Calculated properties

## SrZnPF (space group P4/nmm)
PBE0@PBE results
computed smallest direct gap: 2.414 eV

## α-germanium monosulfide, isolated sheet, 3L
HSE06@PBE results
computed smallest direct gap: 2.164 eV
lab value: bulk GeS (Pnma): smallest direct gap = 1.6 eV (single crystal, room-temperature absorption)

## tetragonal silicon ditelluride (SiTe2) (space group I-42d), (110) slab, film 15.5 angstroms in thickness
PBE0@PBE results
computed smallest direct gap: 2.358 eV

## monoclinic Cd4S2SeTe(010) surface (space group Cm), film 6.4 angstroms in thickness
HSE06@PBE results
computed smallest direct gap: 2.483 eV

## GaAlN2 (space group R3m)
HSE06@PBE results
computed smallest direct gap: 3.802 eV

## trigonal MgCdZnO3(11-20) surface (space group P3m1), film 5.0 angstroms in thickness
GGA-PBE results
computed smallest direct gap: 1.458 eV

## Zn2SeTe (space group P3m1), (11-20) surface, 8.4 Å film
HSE06@PBE results
computed smallest direct gap: 2.735 eV
lab value: bulk ZnSe0.5Te0.5 (alloy, F-43m): band gap = 2.12 eV

## α-copper indium diselenide
HSE06+D3(BJ) results
remark: doubtful: differences from other cells or methods may come from unequal k-meshes, smearings or other settings
computed smallest direct gap: 0.666 eV
lab value: band gap = 1.02 eV (chalcopyrite, approximate)